Hf₄C₂AsSe (P6̄m2) by BEEF-vdW -> volume 16.0 A^3/atom
In5AlSb6 (P3m1) by PET-MAD-S 1.6 (machine-learned potential) -> volume 34.0 A^3/atom
InB₃P₃As (P3m1) by PET-MAD-S 1.6 (machine-learned potential) -> volume 15.7 A^3/atom
ordered ScP₀.₈As₀.₂ (Immm) by DFT (r2SCAN) -> volume 19.1 A^3/atom
GaNi₂Co (P4/mmm), uniaxial strain ∥ [001]: -1% by OFR2 -> volume 11.1 A^3/atom
CdCa₂IBr₅ (Cm), uniaxial strain ∥ [010]: -1.2% by HSE06+D3(BJ) -> volume 31.1 A^3/atom
lithium uranate (I4/mmm) by hybrid DFT (HSE06) -> volume 13.8 A^3/atom [expt.: Li2UO4 (Pnma): volume 11.73 Å³/atom (diffraction)]
GaInCuAuTe₂Se₂ (P1) by DFT (PBEsol) -> volume 26.7 A^3/atom
Mn₃MgSe₃Te (P3m1) by DFT (PBEsol) (remark: not the ground state) -> volume 26.4 A^3/atom
CoTa₅ (Cmmm) by r2SCAN+rVV10 -> volume 16.7 A^3/atom
Li2MgZnH6 (R3) by r2SCAN+D3(BJ) -> volume 8.6 A^3/atom
VNb3 (P4/mmm) by MS2 -> volume 16.9 A^3/atom
NiRuMo₂ (P4/mmm) by DFT (LDA) -> volume 13.3 A^3/atom
Pb₆S₅Te (C2/m) by r2SCAN+rVV10 -> volume 27.5 A^3/atom
ZrGe₅O₃ (P31m) by SevenNet-0 (machine-learned potential) (remark: doubtful: it relaxed to a cell whose proportions differ from the given one's by over 8%) -> volume 16.0 A^3/atom
In2SnS (I-42d) by PET-OMat-S (machine-learned potential) -> volume 32.3 A^3/atom
ordered Hg₀.₂Zn₀.₈S₀.₂Te₀.₈ (R3m) by DFT (r2SCAN) -> volume 28.0 A^3/atom
LaY2Si6 (R-3m) by DFT (PBEsol) -> volume 19.4 A^3/atom
Pt₂LaMg₂ (I4/mmm) by DFT (PBEsol) -> volume 20.7 A^3/atom
Rb2AgAuS2 (P-6m2) by PET-MAD-S 1.6+D3(BJ) (machine-learned potential) -> volume 26.2 A^3/atom
silver(I) fluoride (P6₃/mmc) by PET-OMat-S (machine-learned potential) -> volume 15.1 A^3/atom [expt.: AgF (Fm-3m): volume 14.89 Å³/atom (diffraction)]
Sr₂AsBr (R3̄m), (0001) plane strained biaxially by +1.2% by TPSS -> volume 34.2 A^3/atom
TiRh2Ge2 (I4/mmm), +2% biaxial strain in the (001) plane by DFT (PBEsol) -> volume 16.0 A^3/atom
InZnY₂ (P4/mmm), uniaxial strain ∥ [001]: +1.2% by HISS -> volume 24.7 A^3/atom
Al₄In₂N₃As₃ (P3m1) by MACE-MPA-0 (machine-learned potential) -> volume 18.3 A^3/atom
Hg₄ZnBeTeSe₅ (Cm) by DFT (PBEsol) -> volume 26.1 A^3/atom
MgCa₄Te₄S (Immm) by MS-PBEl -> volume 30.5 A^3/atom
RuNbSi (P6̄m2) by SCAN -> volume 14.7 A^3/atom
ordered In₀.₈Ga₀.₂P₀.₈As₀.₂ (I4̄m2), at 0.5 GPa by DFT (r2SCAN) -> volume 24.9 A^3/atom
SnTaBa₂O₆ (Fm3̄m) by SCAN+rVV10 -> volume 14.8 A^3/atom
GeSi5C2 (P3m1) by MACE-MPA-0 (machine-learned potential) -> volume 15.1 A^3/atom
SrAg2SiS3Se (P1) by r2SCAN0+SOC -> volume 22.7 A^3/atom